formula	symmetry	system	measured	theory	remark	result
Ge₃Te₄	R-3m	-	-	r2SCAN+rVV10	-	volume 27.4 Å³ per atom
RuAgF₆	R-3	+1.2% uniaxial strain along [0001]	-	DFT-HSE06	-	net moment 0.38 μB per atom
Sr₄TeSe₃	P4/mmm	-	-	DFT-HSE06	-	volume 32.6 Å³ per atom
Mg3Hg3Se4Te2	P3m1	-	-	DFT-r2SCAN	-	energy of formation -0.77 eV per atom
YbMn₂Ge₂	I4/mmm	+1.6% biaxial strain in the (001) plane	-	LDA+SOC	not the ground state; 4f moments left out	net moment 0.93 μB per atom
Li₅PSe	P4/mmm	on the lattice of Li5PS	-	DFT-r2SCAN	-	hole mass (harmonic mean over directions) 0.465 m_e
LiCa₂AgP₂	P-6m2	-	-	DFT-HSE06	-	calculated band gap 1.18 eV
TiPtGe	P2₁/m	on the lattice of VPtGe	-	DFT (LDA)	-	calculated band gap 0.00 eV
Rb₂ZnGeSe₄	I-42m	-	-	DFT-PBEsol	-	volume 27.3 Å³ per atom
SrNiSn₃	I4mm	-	volume = 24.44 Å³/atom (diffraction)	DFT-PBEsol	-	volume 23.9 Å³ per atom
CoPS	Pca2₁	-	-	DFT-r2SCAN	-	mean electron mass 2.23 electron masses
zircon-type BiVO₄	-	+1.2% biaxial strain in the (001) plane	-	DFT-r2SCAN	-	calculated smallest direct gap 2.961 eV
Na₂ScPSe₂S₂	P2/m	-	-	MS2	-	calculated smallest direct gap 1.549 eV
VMnIrRh	Pmmm	-	-	DFT-PBEsol	doubtful	longest distance from Mn to its first shell of neighbours 2.671 Å
Co₃Pt	I4/mmm	-3% uniaxial strain along [001]	-	MEAM (force field)	-	volume 12.4 Å³ per atom
Co₂Pt	C2/m	spins parallel	-	r2SCAN+SOC	-	largest spin moment on one atom 1.947 μB; largest orbital moment on one atom, in size 0.064 μB
ZrTi5S8	Cmmm	+1.5% uniaxial strain along [001]	-	BEEF-vdW	-	density of states within about 0.4 eV of the Fermi level 0.788 states/eV per atom
PbCd₃Te₄	R3m	on the lattice of PbZn3Te4	-	DFT-HSE06	-	mean distance to the nearest neighbour 2.744 Å; mean distance from the Cd site to its 4 nearest neighbours 2.713 Å
CoNiPt₂	P-1	-	-	EAM (force field)	-	volume 12.7 Å³ per atom
PdGeS	Pca21	-	-	DFT (LDA)	doubtful: it includes the strain energy of another functional's geometry	energy of formation -0.60 eV per atom
Co₂Pt₃	R-3m	-	-	DFT-PBEsol	-	volume 13.5 Å³ per atom
Np2Rh2Sn	P4/mbm	+3% uniaxial strain along [001], other dimensions held	-	DFT-r2SCAN	-	density of states within about 0.2 eV of the Fermi level 0.917 states/eV per atom; spin polarisation near the Fermi level 49.97 %; largest spin moment on one atom 3.390 μB; energy relative to the unstrained cell 8.178 meV/atom; uniaxial stress, positive in tension 4.140 GPa
Sr2TiSnO6	Pmm2	-	-	DFT-r2SCAN	-	energy of formation -2.95 eV per atom
BiSe₂	P-1	at 4 GPa	-	HSE06+D3(BJ)	-	calculated smallest direct gap 0.751 eV
PbSiTeO₆	P-6c2	-	-	DSH	-	calculated band gap 4.94 eV
BaGeAs₂O₈	C2/m	+1.6% biaxial strain in the (001) plane, other dimensions held	-	DFT-r2SCAN	-	mean distance to the nearest neighbour 1.801 Å; shortest distance from As to its first shell of neighbours 1.671 Å; longest distance from As to its first shell of neighbours 1.727 Å
NbRu₂Al₃	P4/mmm	+3.38% shear strain between [001] and [100]	-	DFT-HSE06	-	density of states within about 0.2 eV of the Fermi level 0.329 states/eV per atom
TiHf₂TaSi₄	Pmmm	-	-	PET-OMAD-S (machine-learned potential)	-	volume 16.0 Å³ per atom
NiGe3S4	Pmmm	-	-	mBEEF	-	net moment 0.22 μB per atom
CrCoPt₆	P4mm	-	-	DFT-PBEsol	-	density of states within about 0.4 eV of the Fermi level 1.304 states/eV per atom; largest spin moment on one atom 2.624 μB
HfV4Mo	Cmmm	on the lattice of TiV4Mo	-	DFT-PBEsol	-	bulk modulus 227 GPa
C6H4S4	P-1	at 4 GPa	-	r2SCAN+D3(BJ)	-	lowest optical phonon at the zone centre (negative if imaginary) 37.98 cm⁻¹